Simulation summary

With HISS, we obtain for hexagonal HfP2 (P6/mmm, hexagonal) a volume of 15.8 Å^3/atom.

With PBEsol, we obtain for wurtzite TeZn (ε_biax = +1.5% in the (10-10) plane) a volume of 28.4 Å^3/atom. When unstrained TeZn (P63mc) is measured, the volume is 27.59 Å³/atom (diffraction).

Calculations on hexagonal Cu2Ti (P6/mmm, hexagonal) with PET-OMAD-S (machine-learned potential) yield a volume of 12.7 Å^3/atom.

With PET-OMat-S (machine-learned potential), we obtain for cubic AlInPdRu (F-43m, cubic) a volume of 15.7 Å^3/atom.

With PBEsol, we obtain for zinc-blende BeSe (F-43m) (+1.5% biaxial strain in the (001) plane) a volume of 17.2 Å^3/atom.

With r²SCAN+rVV10, we obtain for BSe (P-3m1) a volume of 16.5 Å^3/atom.

Calculations on tetragonal Fe3Hf8Ni (P422, tetragonal) with PET-OMat-S (machine-learned potential) yield a volume of 18.2 Å^3/atom.

Calculations on trigonal MgS6Zn5 (P3m1, trigonal) with r2SCAN yield a volume of 20.1 Å^3/atom.

With GFN1-xTB (tight binding), we obtain for orthorhombic Ga3InN4 (Amm2, orthorhombic) a volume of 13.9 Å^3/atom.

Calculations on hexagonal SSeZr (P6_3mc, hexagonal) with rVV10 yield a volume of 24.9 Å^3/atom.

Calculations on monoclinic IrV (P2_1/m, monoclinic) with r2SCAN yield a volume of 13.7 Å^3/atom. In experiments on IrV (P4/mmm), the volume is 13.79 Å³/atom (diffraction).

With LDA, we obtain for monoclinic KRbSnZn (P2_1/m, monoclinic) a volume of 34.0 Å^3/atom.

Calculations on cubic O2Po (Fm-3m, cubic) (ε_biax = +2% in the (001) plane) with PBEsol yield a volume of 13.9 Å^3/atom. In the lab, unstrained O2Po (Fm-3m) shows a volume of 14.93 Å³/atom (diffraction).

With r2SCAN, we obtain for monoclinic CuNbO3 (C2/m, monoclinic) (ε_biax = +0.8% in the (001) plane) a volume of 13.9 Å^3/atom. In the lab, unstrained CuNbO3 (C2/m) shows a volume of 13.54 Å³/atom (diffraction).

Calculations on orthorhombic CdGePSb (I2_12_12_1, orthorhombic) with PET-OMat-S+D3(BJ) (machine-learned potential) yield a volume of 26.5 Å^3/atom.

Calculations on monoclinic HfO2 (under 6 GPa pressure) with r2SCAN yield a volume of 11.0 Å^3/atom. As measured, HfO2 (P21/c) at ambient pressure has a volume of 11.53 Å³/atom (diffraction).

Calculations on cubic Mg4OTe3 (P-43m, cubic) with MACE-MPA-0 (machine-learned potential) yield a volume of 26.5 Å^3/atom.

Calculations on tetragonal Cu2InRh (P4/mmm, tetragonal) ([001] axis strained uniaxially by -1.2%) with r²SCAN+D3(BJ)-ATM+SOC yield a volume of 14.0 Å^3/atom.

Calculations on delta′-NNb with LDA yield a volume of 10.5 Å^3/atom. When it is measured, the volume is 10.55 Å³/atom (diffraction).

Calculations on tetragonal Br3ClF4Rb2Sc2 (I4mm, tetragonal) (ε_biax = -4.5% in the (001) plane) with LDA yield a volume of 21.7 Å^3/atom.

With PBEsol, we obtain for orthorhombic BaO5SiSr2 (Fmmm, orthorhombic) a volume of 14.8 Å^3/atom.

Calculations on tetragonal LaSc2Zn (P4/mmm, tetragonal) with r2SCAN yield a volume of 24.8 Å^3/atom.

With HSE06, we obtain for orthorhombic Fe3Hf2Ru3Si3Zr (Imm2, orthorhombic) a volume of 13.7 Å^3/atom.

Calculations on monoclinic Pb2SSe4TeZn4 (Cm, monoclinic) with r2SCAN yield a volume of 27.9 Å^3/atom.

Calculations on monoclinic B4LuY3 (Cm, monoclinic) with PBEsol yield a volume of 17.3 Å^3/atom.

Calculations on Ta2MoN3 (R32) with AM05 yield a volume of 10.4 Å^3/atom.

With PBEsol, we obtain for orthorhombic AuNb4 (Fmmm, orthorhombic) a volume of 17.3 Å^3/atom.

With PBEsol, we obtain for Cu3NbSe3Te (R3m) a volume of 22.6 Å^3/atom.

Calculations on orthorhombic NbPt2 (Immm, orthorhombic) (ε_biax = +1.6% in the (001) plane) with PBEsol yield a volume of 15.9 Å^3/atom. When unstrained NbPt2 (Immm) is measured, the volume is 15.60 Å³/atom (diffraction).

Calculations on tetragonal zircon BiVO4 (I41/amd) with PBEsol yield a volume of 14.3 Å^3/atom. Measurements on it find a volume of 14.63 Å³/atom (diffraction).

Calculations on InGa4Sb5 (R3m) (at 1.5 GPa) with HSE12s yield a volume of 29.3 Å^3/atom.

With r2SCAN, we obtain for triclinic MgSc2Se2Te2 (P1, triclinic) a volume of 33.4 Å^3/atom.